{"compound": "cubic perovskite RuBaO3", "method": "r²SCAN", "net magnetic moment μ [μB per atom]": 0.46, "experiment": "saturation moment per atom = 0.16 μB (3C cubic perovskite)"}
{"compound": "Fe4NiCo3", "space_group": "Im-3m", "system": "uniaxial strain ∥ [001]: -4.5%, transverse dimensions constant", "method": "GGA-PBE", "mean density of states in a window of roughly ±0.2 eV centred on EF [states/eV per atom]": 1.024, "spin polarisation of the electronic states near the Fermi level [%]": -71.67, "maximum spin magnetic moment on a single atom [μ_B]": 2.701, "elastic strain energy [meV/atom]": 17.04, "uniaxial stress (+ tensile, − compressive) [GPa]": -11.33}
{"compound": "SiO2", "space_group": "Ima2", "system": "(001) in-plane biaxial strain of +1.5%", "method": "revPBE+D3", "remark": "doubtful: it relaxed to a cell whose proportions differ from the given one's by over 8%", "orientationally averaged effective hole mass (harmonic average) [m₀]": 3.247, "elastic strain energy [meV/atom]": 3.659, "mean biaxial stress (tension positive) [GPa]": 2.266}
{"compound": "ordered Cd0.5Zn0.5Se0.5Te0.5", "space_group": "P3m1", "system": "uniaxial strain ε = +0.8% along [11-20]", "method": "Stillinger-Weber (force field)", "remark": "without LO-TO splitting", "highest optical phonon frequency at Γ [1/cm]": 297}
{"compound": "3R-MoTe2", "space_group": "R3m", "method": "optB88-vdW", "lowest zone-center optical phonon frequency (negative if imaginary) [1/cm]": 112.6}
{"compound": "HfVN2", "space_group": "Ama2", "method": "GGA-PBE", "volume [Å3/atom]": 10.3}
{"compound": "CaF2-type NiSi2", "system": "uniaxial strain ε = -2.4% along [001]", "method": "LDA", "volume [Å3/atom]": 12.8, "experiment": "unstrained NiSi2 (Fm-3m): volume = 13.17 Å³/atom (diffraction)"}
{"compound": "Se", "space_group": "P3121", "system": "(0001) in-plane biaxial strain of +1%", "method": "PBE+D3(BJ)", "lowest zone-center optical phonon frequency (negative if imaginary) [1/cm]": 123.3}
{"compound": "AlTi4CuSe8", "space_group": "F-43m", "method": "LDA", "remark": "doubtful", "volume [Å3/atom]": 20.2}
{"compound": "Ta2Si", "space_group": "P-3m1", "method": "GGA-PBEsol", "volume [Å3/atom]": 17.2}
{"compound": "CdSe", "space_group": "P63mc", "method": "Stillinger-Weber (force field)", "volume [Å3/atom]": 27.7}
{"compound": "Li3N", "space_group": "P6/mmm", "system": "-1% biaxial strain in the (0001) plane", "method": "GGA-PBEsol", "calculated minimum direct band gap [eV]": 1.309}